BiMnO₃ (space group P4mm, tetragonal), under 6 GPa
functional: PBEsol
net magnetization: 0.7 μB per atom
lab value: BiMnO3 (monoclinic distorted perovskite, C2/c) at ambient pressure: saturation moment per atom = 0.72 μB (ceramic, 5 K, magnetometry)

WMnFe₄ (space group P6₃mc, hexagonal)
functional: rSCAN
net magnetization: 1.9 μB per atom